Simulation summary

zircon-type LuVO4 [I41/amd], Ta substituting for Lu, 1 in 6 by r²SCAN => lattice constant a 6.950 Å, unit-cell edge length c 6.222 Å, average distance from the dopant site to its 8 nearest neighbors 2.128 Å, relative change in volume per atom -1.766 %
mullite-type Bi2Al4O9, H_O (site 3 of 4), substitution level 1/18 by r²SCAN => lattice constant a 7.659 Å, length of lattice vector b 8.117 Å, unit-cell edge length c 5.716 Å, average distance from the dopant site to its 3 nearest neighbors 1.944 Å, relative change in volume per atom -0.776 %
MgGeAs2 [I-42d], Cu substituting for Mg, 1 in 8 by r²SCAN => lattice constant a 5.937 Å, unit-cell edge length c 11.00 Å, average distance from the dopant site to its 4 nearest neighbors 2.432 Å, relative change in volume per atom -1.703 %
Ba2Cd2As3 [C2/m], Al substituting for Cd (site 2 of 2), 1 in 12 by r²SCAN => lattice constant a 17.26 Å, length of lattice vector b 4.552 Å, unit-cell edge length c 12.85 Å, average distance from the dopant site to its 4 nearest neighbors 2.565 Å, relative change in volume per atom -0.307 %
Rb6Ag6SbSe17 [#5] by r²SCAN => lattice constant a 15.41 Å, length of lattice vector b 12.22 Å, unit-cell edge length c 11.59 Å
Nb3W4 [#146] by r²SCAN => lattice constant a 12.04 Å, unit-cell edge length c 2.782 Å
BaMgGa3 [#119] by r²SCAN => lattice constant a 4.544 Å, unit-cell edge length c 11.46 Å
TiSn3S8 [R-3m], P substituting for S (next to 2 Sn and 1 Ti), 1 in 16 by r²SCAN => lattice constant a 7.409 Å, unit-cell edge length c 17.66 Å, average distance from the dopant site to its 3 nearest neighbors 2.586 Å, relative change in volume per atom 1.674 %
strontium dioxide [#63] by HSE06 => lattice constant a 5.142 Å, length of lattice vector b 8.279 Å, unit-cell edge length c 4.893 Å
potassium tetrafluoroargentate [#140], Cd_Ag, substitution level 1/4 by HSE06 => lattice constant a 5.951 Å, unit-cell edge length c 11.76 Å, relative change in volume per atom -0.005 %
MnFe5Pd2 [#65] by r²SCAN => lattice constant a 8.330 Å, length of lattice vector b 8.446 Å, unit-cell edge length c 3.003 Å
CrAu12Ag3 [#123] by GGA-PBEsol => lattice constant a 4.102 Å, unit-cell edge length c 15.95 Å
YScCS [#186], N_C, substitution level 1/8 by r²SCAN => lattice constant a 3.572 Å, unit-cell edge length c 12.38 Å, average distance from the dopant site to its 6 nearest neighbors 2.432 Å, relative change in volume per atom -0.950 %
dreyerite (bismuth orthovanadate), Ag_Bi, substitution level 1/8 by HSE06 => lattice constant a 7.186 Å, unit-cell edge length c 6.488 Å, average distance from the dopant site to its 8 nearest neighbors 2.426 Å, relative change in volume per atom -2.176 %
delafossite LaCuO2 [R-3m], Te substituting for Cu, 12.5% Te by r²SCAN => lattice constant a 3.859 Å, unit-cell edge length c 17.12 Å, average distance from the dopant site to its 2 nearest neighbors 2.146 Å, relative change in volume per atom 1.744 %
Th3P4-type trihafnium tetranitride, Zn_Hf, doped with 4.17% zinc by r²SCAN => lattice constant a 6.707 Å, average distance from the dopant site to its 8 nearest neighbors 2.381 Å, relative change in volume per atom -0.019 %
Co5Pd [P4/mmm], Cu substituting for Co (site 3 of 3), 10% Cu by GGA-PBEsol => lattice constant a 2.568 Å, unit-cell edge length c 10.25 Å, average distance from the dopant site to its 12 nearest neighbors 2.497 Å, relative change in volume per atom 0.672 %
NaBa3TaO6 [R-3c] by r²SCAN => lattice constant a 10.30 Å, unit-cell edge length c 11.94 Å
NbW [#38] by r²SCAN => lattice constant a 4.550 Å, length of lattice vector b 6.458 Å, unit-cell edge length c 9.124 Å, volumetric mass density 13.71 g/cm³, average nearest-neighbor distance 2.778 Å, smallest interatomic separation 2.775 Å
Au3Sn2Sb2 [#12] by r²SCAN => lattice constant a 12.89 Å, length of lattice vector b 4.409 Å, unit-cell edge length c 7.215 Å
BaPt2Ga2 [#139] by r²SCAN => lattice constant a 4.405 Å, unit-cell edge length c 11.02 Å
cotunnite-type calcium difluoride by r²SCAN => lattice constant a 5.927 Å, length of lattice vector b 3.563 Å, unit-cell edge length c 6.972 Å [observed: a = 6.018, b = 3.614, c = 7.023 Å (single crystal, single-crystal X-ray diffraction, on the paper's own axes)]
CaMgZn2Al2 [#164], Ag_Zn, substitution level 1/12 by r²SCAN => lattice constant a 4.403 Å, unit-cell edge length c 7.119 Å, average distance from the dopant site to its 3 nearest neighbors 2.581 Å, relative change in volume per atom 0.575 %
sodium hexafluorobismuthate [#148], Li_Na, substitution level 1/4 by r²SCAN => lattice constant a 5.270 Å, unit-cell edge length c 15.02 Å, average distance from the dopant site to its 6 nearest neighbors 2.112 Å, relative change in volume per atom -3.731 %
PtIrGeSi3 [#8] by r²SCAN => lattice constant a 7.042 Å, length of lattice vector b 4.077 Å, unit-cell edge length c 7.132 Å, volumetric mass density 9.367 g/cm³, average nearest-neighbor distance 2.470 Å, mean nearest-neighbour (NN) distance of platinum for a coordination number of 8 2.516 Å
W5Mo7 [P2/m], V substituting for Mo (site 4 of 4), 1 in 14 by r²SCAN => lattice constant a 5.466 Å, length of lattice vector b 4.455 Å, unit-cell edge length c 7.712 Å, average distance from the dopant site to its 8 nearest neighbors 2.716 Å, relative change in volume per atom -0.667 %
ditantalum silicide [#140] by GGA-PBEsol => lattice constant a 6.136 Å, unit-cell edge length c 5.041 Å [observed: a = 6.157, c = 5.04 Å (CuAl2 type)]
Hf3Au5 [#123] by r²SCAN => lattice constant a 3.523 Å, unit-cell edge length c 12.01 Å, volumetric mass density 16.94 g/cm³, average nearest-neighbor distance 2.891 Å, smallest interatomic separation 2.876 Å
BaHfV2O8 [#164], W_V, substitution level 1/6 by r²SCAN => lattice constant a 5.664 Å, unit-cell edge length c 7.298 Å, average distance from the dopant site to its 4 nearest neighbors 1.776 Å, relative change in volume per atom 1.876 %
wurtzite-stannite copper cadmium germanium selenide, Br_Se (site 3 of 3), substitution level 1/16 by r²SCAN => lattice constant a 8.158 Å, length of lattice vector b 6.944 Å, unit-cell edge length c 6.637 Å, average distance from the dopant site to its 4 nearest neighbors 2.705 Å, relative change in volume per atom 1.672 %
double perovskite strontium aluminum niobate, Ni_Al, substitution level 1/4 by GGA-PBEsol => lattice constant a 7.767 Å, average distance from the dopant site to its 6 nearest neighbors 1.928 Å, relative change in volume per atom 0.067 %
Ga5Al2Sb7 [#8], Ge_Ga (site 5 of 5), substitution level 1/15 by GGA-PBEsol => lattice constant a 7.533 Å, length of lattice vector b 4.354 Å, unit-cell edge length c 24.81 Å, average distance from the dopant site to its 4 nearest neighbors 2.698 Å, relative change in volume per atom 0.810 %